{"compound": "Ti6NiIn", "space_group": "Pm-3", "system": "at 1.5 GPa", "method": "r2SCAN", "cell length a [Å]": 5.056, "crystal density [g/cc]": 5.920, "nearest-neighbor distance averaged over all atoms [Å]": 2.508, "mean bond length between the Ni site and its 12 nearest neighbours [Å]": 2.798}
{"compound": "C12H4F4Cl2Se2", "space_group": "P-1", "system": "-0.5% axial strain in the [010] direction", "method": "HSE06+D3", "cell length a [Å]": 6.083, "unit-cell parameter b [Å]": 7.376, "unit-cell parameter c [Å]": 8.011, "crystal density [g/cc]": 2.240, "nearest-neighbor distance averaged over all atoms [Å]": 1.336, "shortest C–neighbor distance in the first coordination shell [Å]": 1.083}
{"compound": "copper(I) dicyanamide (CuC2N3)", "space_group": "Cmcm", "system": "+1% axial strain in the [001] direction", "method": "HSE06+D3", "cell length a [Å]": 3.603, "unit-cell parameter b [Å]": 6.237, "unit-cell parameter c [Å]": 15.79, "crystal density [g/cc]": 2.426, "nearest-neighbor distance averaged over all atoms [Å]": 1.290, "shortest Cu–neighbor distance in the first coordination shell [Å]": 1.810, "expt.": "CuC2N3 (Cmcm): a = 3.563, b = 6.111, c = 15.259 Å (293 K, powder X-ray diffraction, on the paper's own axes)"}
{"compound": "C16H4Cl4N4", "space_group": "P-1", "method": "HSE06+D3", "cell length a [Å]": 5.845, "unit-cell parameter b [Å]": 6.168, "unit-cell parameter c [Å]": 10.66, "crystal density [g/cc]": 1.775, "nearest-neighbor distance averaged over all atoms [Å]": 1.314, "shortest H–neighbor distance in the first coordination shell [Å]": 1.081}
{"compound": "La2NiO4", "space_group": "Cmce", "system": "at 2.5 GPa", "method": "PBEsol", "cell length a [Å]": 5.289, "unit-cell parameter b [Å]": 12.72, "unit-cell parameter c [Å]": 5.294, "crystal density [g/cc]": 7.468, "nearest-neighbor distance averaged over all atoms [Å]": 2.122, "shortest O–neighbor distance in the first coordination shell [Å]": 1.871, "expt.": "La2NiO4 (Cmce): a = 5.442, b = 12.49, c = 5.536 Å (diffraction, on the paper's own axes); La2NiO4 (Fmmm) at ambient pressure: density 7.02 g/cm³ (powder, 298 K, from literature cell parameters, X-ray density)"}
{"compound": "MgZnTe2", "space_group": "Pmn21", "system": "+1% uniaxial strain along [100]", "method": "HSE06", "cell length a [Å]": 4.484, "unit-cell parameter b [Å]": 8.938, "unit-cell parameter c [Å]": 6.265, "crystal density [g/cc]": 4.561, "nearest-neighbor distance averaged over all atoms [Å]": 2.694, "shortest Zn–neighbor distance in the first coordination shell [Å]": 2.664}
{"compound": "cubic Laves phase Ni2Sc", "system": "pressure: 10 GPa", "method": "r2SCAN", "cell length a [Å]": 6.725, "crystal density [g/cc]": 7.090, "nearest-neighbor distance averaged over all atoms [Å]": 2.514, "shortest Ni–neighbor distance in the first coordination shell [Å]": 2.378, "longest Ni bond length in the first coordination shell [Å]": 2.378, "(V − V_0)/V_0 [%]": -5.580, "expt.": "Ni2Sc (C15 Cu2Mg type, Fd-3m) at ambient pressure: a = 6.926 Å"}
{"compound": "FeMg6O2S6", "space_group": "I4/mmm", "method": "HSE06", "cell length a [Å]": 6.997, "unit-cell parameter c [Å]": 10.09, "crystal density [g/cc]": 2.864, "nearest-neighbor distance averaged over all atoms [Å]": 2.334}
{"compound": "Co9Fe2Pd", "space_group": "P3m1", "system": "+1% axial strain in the [0001] direction", "method": "PBEsol", "cell length a [Å]": 2.494, "unit-cell parameter c [Å]": 24.50, "crystal density [g/cc]": 9.421, "nearest-neighbor distance averaged over all atoms [Å]": 2.448, "shortest Pd–neighbor distance in the first coordination shell [Å]": 2.494, "longest Pd bond length in the first coordination shell [Å]": 2.676}
{"compound": "CrWN2", "space_group": "Pmm2", "system": "+0.8% biaxial strain in the (001) plane", "method": "r2SCAN", "cell length a [Å]": 2.778, "unit-cell parameter b [Å]": 2.810, "unit-cell parameter c [Å]": 4.781, "crystal density [g/cc]": 11.74, "nearest-neighbor distance averaged over all atoms [Å]": 2.113, "shortest W–neighbor distance in the first coordination shell [Å]": 2.116}
{"compound": "CdCu2S4Si", "space_group": "Pmn2_1", "system": "pressure: 7.5 GPa", "method": "HSE06", "cell length a [Å]": 7.453, "unit-cell parameter b [Å]": 6.278, "unit-cell parameter c [Å]": 6.121, "crystal density [g/cc]": 4.590, "nearest-neighbor distance averaged over all atoms [Å]": 2.184, "shortest Cd–neighbor distance in the first coordination shell [Å]": 2.482, "expt.": "CdCu2S4Si (Pmn21): a = 7.609, b = 6.481, c = 6.249 Å (single crystal, 296 K, single-crystal XRD, on the paper's own axes); CdCu2S4Si (low-temperature, orthorhombic, Pmn21) at ambient pressure: density 4.2621 g/cm³ (X-ray density)"}
{"compound": "MnOsSi2", "space_group": "P2_1", "system": "pressure: 6 GPa", "method": "PBEsol", "cell length a [Å]": 4.566, "unit-cell parameter b [Å]": 4.599, "unit-cell parameter c [Å]": 4.564, "crystal density [g/cc]": 10.44, "nearest-neighbor distance averaged over all atoms [Å]": 2.308, "shortest Os–neighbor distance in the first coordination shell [Å]": 2.360}